formula; space group; theory; result; experiment
SiC; P-6m2, no. 187; LDA; volume 13.1 Å³/atom; SiC (27-layer polytype, R3m): volume 10.34 Å³/atom (diffraction)
Al3Ni2; I4/mmm, no. 139; LDA; calculated band gap 0.00 eV; -
Sn2CSi5; P-42m, no. 111; TM; volume 19.8 Å³/atom; -
Nb2PdS6; C2/m, no. 12; optB88-vdW; volume 19.8 Å³/atom; -